Calculated properties

We ran GW (G₀W₀@PBEsol) on InAl3Sb4 (space group R3m) and found that its calculated bandgap is 1.3 eV. When BePbN2 (space group I-42d) (on the lattice of BeGeN2) is calculated with HSE06 hybrid DFT, the calculated bandgap is 1.6 eV. When GaAgZr (space group I4mm, No. 107) is calculated with HSE06 hybrid DFT, the calculated bandgap is 0.0 eV. When GaIn3Se3S (space group Cm, No. 8) (pressure: 4 GPa) is calculated with HSE06+D3(BJ), the calculated bandgap is 1.4 eV. We ran PBEsol+DMFT on InRuZr2 (space group P4/mmm, No. 123) (lattice parameters set to Zr2FeIn values) and found that its calculated bandgap is 0.0 eV. When AlAuZr (space group F-43m, No. 216) ((001)-plane biaxial strain: +2%) is calculated with mTASK, the calculated bandgap is 0.9 eV. When M'-TaYO4 ((100)-plane biaxial strain: -1%) is calculated with HSE06 hybrid DFT, the calculated bandgap is 5.7 eV. When TaYO4 (P2/c) is measured, the optical gap is 5.1 eV (at an unstated temperature, from absorption and luminescence, on a powder). When GaIn2N3 (space group P-3m1, No. 164) is calculated with PBEsol0, the calculated bandgap is 2.1 eV. When rock-salt SrO (space group Fm-3m) (at 4 GPa) is calculated with HSE06@PBE, the calculated bandgap is 5.0 eV. In experiments on SrO (Fm-3m) at ambient pressure, the band gap is 5.77 eV. When InGa2N3 (space group P3m1) (+2.4% biaxial strain in the (0001) plane) is calculated with ωB97X, the calculated bandgap is 6.1 eV. When ScGaCO (space group P63mc) (on the lattice of ScAlCO) is calculated with GGA-PBEsol, the calculated bandgap is 1.2 eV. When Cd7S2Se3Te2 (space group R3m, No. 160) is calculated with WC, the calculated bandgap is 0.0 eV. When trirutile Bi2MgO6 ((001)-plane biaxial strain: +0.5%) is calculated with CAM-B3LYP, the calculated bandgap is 4.0 eV. Experimentally, unstrained Bi2MgO6 (trirutile, P42/mnm) has a band gap of 1.66 eV (powder, UV-Vis diffuse reflectance). We ran HSE06 hybrid DFT on SrNbNO2 (space group P4mm) and found that its calculated bandgap is 3.2 eV. In the lab, SrNbNO2 (perovskite) shows an optical gap of 1.8 eV (powder, approximate value). When TaZnN2 (space group P4/mmm, No. 123) is calculated with HSE06 hybrid DFT, the calculated bandgap is 0.0 eV. We ran r2SCAN meta-GGA on CdZnP4 (space group Pc, No. 7) (sheared by +3% between the [010] and [001] axes) and found that its calculated bandgap is 1.6 eV. When SrO2 (space group C2/c, No. 15) ((001)-plane biaxial strain: -0.75%) is calculated with DD-RSH-CAM, the calculated bandgap is 7.3 eV. We ran HSEsol on GaScN2 (space group Pmn21, No. 31) (lattice parameters set to ScInN2 values) and found that its calculated bandgap is 2.9 eV. We ran AM05 on Ni2YGe2 (space group I4/mmm, No. 139) and found that its calculated bandgap is 0.0 eV. When Ca2Sb2O7 (space group C2/m, No. 12) is calculated with GW (G₀W₀@HSE06), the calculated bandgap is 5.6 eV. As measured, Ca2Sb2O7 (Imma) has a band gap of 4.02 eV. We ran r2SCAN+rVV10+SOC on Mg2Cd3SSe4 (space group R3m, No. 160) and found that its calculated bandgap is 1.4 eV. We ran HSE06 hybrid DFT on MgZr2 (space group I4/mmm, No. 139) (lattice parameters set to Zr2Cd values) and found that its calculated bandgap is 0.0 eV. When YAlF6 (space group Fm-3m) (+1.5% biaxial strain in the (001) plane) is calculated with HSE06 hybrid DFT, the calculated bandgap is 9.4 eV. When In2ZnLi2Se4S (space group Cm, No. 8) is calculated with DFT-LDA, the calculated bandgap is 1.3 eV.